First-principles data

Q: What does PET-OMat-S (machine-learned potential) give for CuPr₂S₄ (I4/mmm)?
A: The volume is 22 Å³/atom.

When Li2O (Fm-3m) is measured, the volume is 8.22 Å³/atom (diffraction).
Q: What does PBEsol give for antifluorite lithia?
A: The volume is 8 Å³/atom.